{"formula": "cubic SrVO3", "sg": "Pm-3m", "case": "no spin", "xc": "GGA-PBE", "mean atomic volume [Å^3/atom]": 11.5, "experiment": "SrVO3 (Pm-3m): volume 11.35 Å³/atom (diffraction)"}
{"formula": "Na2TaNbO6", "sg": "R3", "xc": "GGA-PBEsol", "calculated direct band gap [eV]": 2.560}
{"formula": "Ni₂CdBr₆", "case": "2D slab, in-plane uniaxial ε = -2%, ⊥ shortest lattice translation", "xc": "GGA-PBEsol", "unit cell dimension a [Å]": 3.722, "b [Å]": 19.13, "avg. NN distance r_NN [Å]": 2.522, "thickness t measured between outermost atomic centres [Å]": 3.102, "shortest Br–neighbor distance in the first coordination shell [Å]": 2.468, "longest Br bond length in the first coordination shell [Å]": 2.736}
{"formula": "AlGa₂B₃N₆", "sg": "#38", "xc": "PBE+D3(BJ)", "mean atomic volume [Å^3/atom]": 11.4}
{"formula": "ZnMg₅O₆", "sg": "#12", "case": "+1% isotropic strain within the (001) plane", "xc": "AM05", "electron effective mass m* [mₑ]": 0.31}
{"formula": "FeSb₃ skutterudite", "xc": "GGA-PBEsol", "mean atomic volume [Å^3/atom]": 23.1}
{"formula": "CuAgS", "sg": "#63", "case": "-3.6% isotropic strain within the (010) plane", "xc": "r2SCAN meta-GGA", "remark": "doubtful: the gap is so narrow that the bands may be crossed or inverted", "calculated direct band gap [eV]": 0.045, "experiment": "unstrained CuAgS (room-temperature orthorhombic (beta), Cmc21): band gap 0.9 eV (optical diffuse reflectance)"}
{"formula": "Li4NCl", "sg": "R-3m", "xc": "DFT-LDA", "remark": "doubtful", "m_h* (harmonic average over directions) [mₑ]": 0.972}
{"formula": "SnAgLi₂", "sg": "#225", "xc": "DFT-LDA", "E_form [eV atom⁻¹]": -0.36}
{"formula": "half-Heusler NiMnSb", "sg": "F-43m", "case": "+2.4% uniaxial strain along [001]", "xc": "GGA-PBE", "total magnetic moment per atom [Bohr magnetons per atom]": 1.33, "experiment": "unstrained NiMnSb (F-43m): saturation moment per atom 1.4 μB (ground state)"}
{"formula": "MoW₂VSe₈", "sg": "#187", "xc": "GGA-PBE", "electronic DOS in a window of about ±0.4 eV centered on the Fermi energy [states/eV per atom]": 0.155, "spin polarization near the Fermi level [%]": -24.99, "largest atomic spin magnetic moment [Bohr magnetons]": 1.179}
{"formula": "Fe₃LaBa₂O₇", "sg": "#69", "xc": "PBE+U", "unit cell dimension a [Å]": 7.820, "b [Å]": 8.293, "c-axis lattice parameter [Å]": 23.87}
{"formula": "In₈PAs₇", "sg": "#121", "case": "+1.5% equibiaxial strain in (110), other strain components zero", "xc": "GGA-PBEsol", "avg. NN distance r_NN [Å]": 2.635, "shortest As–neighbor distance in the first coordination shell [Å]": 2.653, "longest As bond length in the first coordination shell [Å]": 2.671}
{"formula": "ilmenite-type LiAsO₃", "case": "+0.8% isotropic strain within the (0001) plane", "xc": "PBEsol+D3(BJ)", "calculated direct band gap [eV]": 3.661}
{"formula": "ZnCdTe₂", "sg": "#160", "case": "-2.25% equibiaxial strain in (0001), other strain components zero", "xc": "MACE-MPA-0 (machine-learned potential)", "remark": "without LO-TO splitting", "maximum zone-center phonon frequency (no LO-TO splitting) [cm⁻¹]": 168}
{"formula": "CdTe", "case": "+2.4% isotropic strain within the (001) plane", "xc": "GGA-PBE", "elastic strain energy [meV/atom]": 4.361, "average in-plane normal stress (+ tensile, − compressive) [GPa]": 0.847}
{"formula": "AlYSc₂O₆", "sg": "#8", "xc": "GGA-PBE", "remark": "doubtful", "electron effective mass m* [mₑ]": 1.61}
{"formula": "Ba2PbSnO6", "sg": "P4/mmm", "xc": "MACE-MPA-0 (machine-learned potential)", "shear modulus (VRH average) [GPa]": 65.27, "VRH-averaged elastic modulus E [GPa]": 164.3, "c11 [GPa]": 214.6, "c12 [GPa]": 66.40, "c13 [GPa]": 61.43, "c33 [GPa]": 212.1}
{"formula": "ScSbSeTe₂", "case": "2D slab, both in-plane lattice constants changed by +1%", "xc": "GGA-PBEsol", "m_h* (harmonic average over directions) [mₑ]": 0.206, "elastic strain energy [meV/atom]": 1.503, "average in-plane stress σ_2D (+ tensile, − compressive) [N/m]": 0.818}
{"formula": "Al₃GaIn₂N₆", "sg": "#8", "case": "-1.5% isotropic strain within the (001) plane", "xc": "PET-OMat-S (machine-learned potential)", "mean atomic volume [Å^3/atom]": 12.2}
{"formula": "Co₇Zr₄Ge₆", "sg": "#229", "case": "+3.6% isotropic strain within the (111) plane", "xc": "GGA-PBE", "mean atomic volume [Å^3/atom]": 15.1}
{"formula": "phenacite-type Ge₃N₄", "case": "initialized in the P63 phase", "xc": "GGA-PBE", "relative energy vs. the P63/m polymorph [meV/atom]": 0.00}
{"formula": "Cd₄Se₃S", "sg": "#215", "case": "+0.5% isotropic strain within the (001) plane", "xc": "CHGNet 0.3.0 (machine-learned potential)", "elastic strain energy [meV/atom]": 0.038, "average in-plane normal stress (+ tensile, − compressive) [GPa]": 0.058}
{"formula": "AsI₃", "sg": "#148", "xc": "PBE0", "calculated band gap [eV]": 3.50, "experiment": "band gap 2.54 eV (single crystal, linear extrapolation to 0 K)"}